1. NaCl-type rhodium monohydride, spin polarisation off: GGA-PBE calculated band gap 0.00 eV
2. ReNbO6 (#12): HSE06 hybrid DFT calculated band gap 3.72 eV
3. GaNiNb (#216): HSE06 hybrid DFT calculated band gap 0.21 eV
4. Ac2O2Se (#164): r2SCAN meta-GGA calculated band gap 2.76 eV
5. Zn2BeLi3As3 (#156): HSE06 hybrid DFT calculated band gap 1.57 eV
6. LaB9 (#164): r2SCAN meta-GGA calculated band gap 0.00 eV
7. B2 thallium monochloride: an optimally tuned hybrid with spin-orbit coupling calculated band gap 2.85 eV [experimental value: band gap 3.2 eV (single crystal, luminescence excitation spectra)]
8. AgCsO (#63): GW (G0W0@HSE06) calculated band gap 3.38 eV